Q: What does GW (G₀W₀@LDA) give for rhombohedral Cu3 Li1 O2 (space group R-3m)?
A: The theoretical band gap is 2.20 eV.

Task: estimate the DFT-PBEsol result for Cs₂InAgCl₆ double perovskite.
Answer: theoretical band gap 0.79 eV

Task: estimate the DFT (LDA) result for antifluorite dipotassium hexachloroplatinate (space group Fm-3m).
Answer: theoretical band gap 1.45 eV

Task: estimate the GW (G₀W₀@PBE) result for cubic titanium orthosilicate (space group F-43m).
Answer: theoretical band gap 6.99 eV

Q: What does HSEsol give for KMgH3 (space group Pm-3m)?
A: The theoretical band gap is 3.46 eV.

Task: estimate the GW (G₀W₀@PBE) result for tetragonal Mo1 O6 W1 (space group P4mm) (uniaxial strain ε = -2.4% along [110]) (remark: doubtful: the cells may differ in a second way, such as a distortion that only some of them made, so their differences needn't come from the stated change).
Answer: theoretical band gap 1.09 eV

Task: estimate the DFT-PBEsol result for orthorhombic iron(III) oxyfluoride (space group Pmn2₁) ((001) plane strained biaxially by -3.6%).
Answer: theoretical band gap 0.65 eV

Q: What does HSE06@PBE give for orthorhombic Mo1 Se8 W3 (space group Pmm2) (uniaxial strain ε = +3% along [010])?
A: The theoretical band gap is 1.40 eV.

In the lab, In0.5Al0.5P (zincblende random alloy, F-43m) shows a smallest direct gap of 2.6 eV (film, low-temperature optical absorption).
Task: estimate the GW (G₀W₀@PBE) result for CuPt-ordered InAlP₂.
Answer: theoretical band gap 1.99 eV

Task: estimate the PBE0 result for In2BAlN4 (space group Cm).
Answer: theoretical band gap 2.36 eV

Q: What does HSE06@PBE give for W3MoO12 (space group I4mm) (+0.8% uniaxial strain along [001])?
A: The theoretical band gap is 1.99 eV.

Task: estimate the PBE0@PBE result for monoclinic Al2 Ga4 In1 N8 Y1 (space group Pm) (uniaxial strain ε = +1.2% along [100]).
Answer: theoretical band gap 3.25 eV

Experimentally, CdSe (zincblende, F-43m) at ambient pressure has a band gap of 1.7 eV (300 K).
Q: What does DFT-HSE06 give for zinc-blende cadmium(II) selenide (space group F-43m) (external pressure of 2 GPa)?
A: The theoretical band gap is 1.32 eV.

Q: What does DFT-PBE give for tetragonal Ag1 As2 Ba1 Rh1 (space group I-4m2) ((001) plane strained biaxially by -1.5%)?
A: The theoretical band gap is 0.00 eV.

Experimentally, Ca2Pb (phase not stated) has a band gap of 0.46 eV (298 K, from conductivity slope or optical absorption edge, not stated which).
Q: What does DFT-HSE06 give for cubic dicalcium plumbide (space group Fm-3m)?
A: The theoretical band gap is 0.98 eV.

In the lab, unstrained LaAlO3 (R-3c) shows a band gap of 5.6 eV (single crystal, optical measurement).
Q: What does HSE06+D3(BJ) give for rhombohedral lanthanum aluminium oxide (uniaxial strain ε = +2% along [0001])?
A: The theoretical band gap is 5.46 eV.